DFT results

Lu2Zr2Ag in I4/mmm, on the lattice of Sc2Zr2Ag by GGA-PBEsol -> density of states within about 0.2 eV of the Fermi energy 1.059 states/eV per atom
Cs3As2Cl9 in #164 by r²SCAN -> lowest zone-centre optic mode frequency (negative when imaginary) 43.15 cm^-1, κl,avg (300 K) 0.405 W m⁻¹ K⁻¹, lattice thermal conductivity κ⊥ (normal to c) at room temperature 0.417 W m⁻¹ K⁻¹, lattice thermal conductivity κL along c at room temperature 0.382 W m⁻¹ K⁻¹, mean κ_lat of the monoisotopic crystal at room temperature 0.405 W m⁻¹ K⁻¹
ringwoodite (magnesium orthosilicate), uniaxial strain ∥ [111]: +3% by HSE -> calculated direct band gap 6.734 eV; vs observed: unstrained Mg2SiO4 (forsterite, Pnma): band gap = 8.8 eV
SrCdNBr in #166 by r²SCAN -> density ρ 5.770 g/cc, average nearest-neighbor distance 2.631 Å, cell parameter a 3.788 Å, c lattice constant 40.84 Å, mean bond length between the Cd site and its 3 nearest neighbours 2.435 Å
B19 TiPt in #51, +1% biaxial strain parallel to (001) by HSE -> density of states within about 0.2 eV of the Fermi energy 0.668 states/eV per atom, mean Fermi speed 4.264 10⁵ m/s, strain energy per atom 4.029 meV per atom, mean biaxial stress (tension positive) 4.019 GPa
Bi4As2Se3O in #8 by r²SCAN -> cell volume per atom 27.5 A^3/atom
MgZn3S2Se2 in #5 by PBEsol+D3(BJ) (remark: doubtful: it includes the strain energy of another functional's geometry) -> ΔE_mix vs. I-42d Mg2SSe and I-42d Zn2SSe 10.22 meV per atom
Y2ZnAl in Amm2 by DFT-LDA (remark: doubtful: it includes the strain energy of another functional's geometry) -> E_f -0.35 eV atom⁻¹
Ca2SnBi in #123 by r²SCAN -> density of states within about 0.4 eV of the Fermi energy 0.386 states/eV per atom
Ba4As2BrI in #166 by GGA-PBEsol (remark: doubtful) -> average electronic part of the relative permittivity 6.404, orientationally averaged refractive index in the long-wavelength limit 2.530
ordered In0.2Ga0.8P in #119 by GGA-PBEsol -> lowest zone-centre optic mode frequency (negative when imaginary) 61.96 cm^-1, average electronic part of the relative permittivity 10.86, orientationally averaged refractive index in the long-wavelength limit 3.295
La2PdCuAl4 in #38 by HSE -> calculated band-gap energy 0.00 eV
Co4Al3Si in #123 by GGA-PBEsol -> cell volume per atom 11.0 A^3/atom
Ga4PAsSb2 in #25, uniaxial strain ∥ [010]: +1.5% by SevenNet-0+D3(BJ) (machine-learned potential) (remark: without LO-TO splitting) -> maximum zone-center phonon frequency (no LO-TO splitting) 308 cm^-1
CaInO2Br in #12 by MACE-MPA-0 (machine-learned potential) -> G_Hill 17.72 GPa, polycrystalline Young's modulus (Hill) 47.49 GPa, νH 0.340, longitudinal wave velocity of the polycrystalline aggregate 4.028 km s⁻¹, transverse sound velocity vt of the polycrystalline aggregate 1.983 km s⁻¹, ΘD (elastic) 245.6 K
potassium hexahydridosilicate in #225 by r²SCAN -> lowest zone-centre optic mode frequency (negative when imaginary) 130.1 cm^-1
ordered Sn0.25Si0.25Ge0.5 in #156 by HSE -> cell volume per atom 24.9 A^3/atom
Sc2SiGeO7 in #8 by HSE -> calculated band-gap energy 6.47 eV
GaSeS in #53 by GGA-PBEsol (remark: doubtful: it relaxed to a cell whose proportions differ from the given one's by over 8%) -> calculated direct band gap 1.940 eV
MgCdPt2In2 in P-4m2, -1% biaxial strain in the (001) plane by GGA-PBEsol (remark: without LO-TO splitting) -> maximum zone-center phonon frequency (no LO-TO splitting) 240 cm^-1
B1 barium telluride, +0.75% biaxial strain parallel to (001) by DFT-LDA -> cell volume per atom 40.8 A^3/atom; vs observed: unstrained BaTe (Fm-3m): volume = 42.62 Å³/atom (diffraction)
RuSn2 in #140, +1.6% biaxial strain parallel to (100) by HSE -> lowest zone-centre optic mode frequency (negative when imaginary) 87.00 cm^-1
LiFeTi2O6 in #146 by rigid-ion Morse (force field) (remark: not the ground state) -> cell volume per atom 10.1 A^3/atom
Ni7Au in Fm-3m by GGA-PBEsol (remark: without LO-TO splitting) -> maximum zone-center phonon frequency (no LO-TO splitting) 310 cm^-1
Ti3Ru in #123 by BEEF-vdW -> basal-plane ρλ 7.085 10⁻¹⁶ Ω m², bulk resistivity × MFP, c direction 11.34 10⁻¹⁶ Ω m², energy per atom referenced to the Immm structure 38.72 meV per atom
HfIrCuIn in #216 by HSE -> cell volume per atom 16.8 A^3/atom
Cu3Al in #139 by OFR2 -> density of states within about 0.2 eV of the Fermi energy 0.309 states/eV per atom, mean Fermi speed 9.451 10⁵ m/s
Sc2Mn2Ni3Rh in #69 by SevenNet-0 (machine-learned potential) (remark: doubtful: it relaxed to a cell whose proportions differ from the given one's by over 8%) -> G_Hill 29.56 GPa, polycrystalline Young's modulus (Hill) 82.21 GPa, maximum zone-centre vibrational frequency of the computational cell 229.1 cm^-1, ΔE_mix vs. P4/mmm ScMnRh2 and P4/mmm ScMnNi2 -1.764 meV per atom, νH 0.391, longitudinal wave velocity of the polycrystalline aggregate 4.904 km s⁻¹
TiSn2SSe5 in #156 by rVV10 -> cell volume per atom 25.1 A^3/atom
TiV2CN2 in #156, keeping the TiW2CN2 lattice by BEEF-vdW -> total magnetic moment per atom 0.24 μ_B/atom
B7AlN4P4 in P3m1 by PET-OMat-S (machine-learned potential) (remark: without LO-TO splitting) -> maximum zone-center phonon frequency (no LO-TO splitting) 1073 cm^-1
CaZn2P2 in P-3m1, -3% biaxial strain in the (0001) plane by HSE06@PBE -> calculated band-gap energy 1.62 eV